With HSE03, we obtain for NbFeSb [F-43m] a calculated Eg (direct) of 1.905 eV.
Calculations on HfPtSe4 [C2/m] (+2% (100) biaxial strain) with LDA (VWN) yield a calculated band gap of 0.00 eV.
With GGA-PBEsol, we obtain for Nb [Im-3m] (at 15 GPa) a volume per atom of 16.3 A^3/atom. Experiment gives Nb (Im-3m) at ambient pressure a volume of 17.98 Å³/atom (diffraction).
Calculations on CaPb2Zr3O9 [Amm2] with GGA-PBEsol yield an electron band mass of 0.62 m_0.
With HSE06 hybrid DFT, we obtain for Ba2BiTaO6 [Pmm2] a calculated Eg (direct) of 3.266 eV. In experiments on Ba2BiTaO6 (R-3), the band gap is 3.2 eV (film, 40 nm, optical absorption).
With DFT-LDA, we obtain for Pd2NiSi6 [P-3m1] a N(E) within ~0.2 eV of EF of 0.325 states/eV per atom.
Calculations on SnSi5C6 [R3] (+1.6% (0001) biaxial strain) with HSE06@PBE (remark: doubtful: the k-points may have missed a band edge, or a crossing of bands) yield a calculated band gap of 3.41 eV.
Calculations on Au2O3Br [R-3m] with WC (remark: doubtful) yield a N(E) within ~0.4 eV of EF of 0.793 states/eV per atom.
With PBEsol+U, we obtain for a 2D slab of MnBr2 an E_vac − E_VBM of 6.67 eV.
With MACE-MPA-0 (machine-learned potential), we obtain for YNbO4 [P21] a modulus of rigidity (Hill average) of 63.29 GPa and a Young's modulus (Voigt–Reuss–Hill average) of 163.2 GPa.
Calculations on a sheet of InGaSe3 (-1% uniaxial strain in its plane, at right angles to a shortest lattice vector) with GGA-PBE yield an elastic strain energy of 0.613 meV/atom and a σ2D (uniaxial, tensile positive) of -0.661 N/m.
Calculations on TiPt7Si5Ge3 [Pm] with GGA-PBEsol yield a unit-cell edge length a of 6.064 Å, a b of 3.638 Å, a lattice parameter c of 11.23 Å, a density ρ of 11.88 g cm⁻³, a nearest-neighbor distance averaged over all atoms of 2.461 Å and an interaxial angle β in the conventional cell of 90.01 degrees.
With MACE-MPA-0 (machine-learned potential), we obtain for Nb2ZrMoO8 [Pmm2] (uniaxial strain ∥ [010]: -1.5%) an elastic strain energy of 1.315 meV/atom and an applied uniaxial stress (σ > 0 for tension) of -2.521 GPa.
Calculations on InAlPAs [P3m1] (+4.5% uniaxial strain along [11-20]) with rSCAN yield a calculated Eg (direct) of 0.881 eV.
With PET-MAD-S 1.6+D3(BJ) (machine-learned potential), we obtain for CdZnCl2Br2 [Cm] (+3% biaxial strain in the (100) plane) a volume per atom of 25.9 A^3/atom.
Calculations on Mg3Ho7Fe2 [Cm] with GGA-PBE yield a formation energy of -0.04 eV/atom.